Simulation summary

- trigonal Se, ε_[11-20] = +1.5%, uniaxial: MACE-MPA-0+D3(BJ) (machine-learned potential) (remark: without LO-TO splitting) highest zone-center phonon frequency 207 cm⁻¹ [lab value: unstrained Se (chain-structured selenium, P3121): highest zone-centre phonon = 236 cm⁻¹ (powder, Raman spectroscopy)]
- AgYS2 [Amm2]: r²SCAN calculated band gap 1.92 eV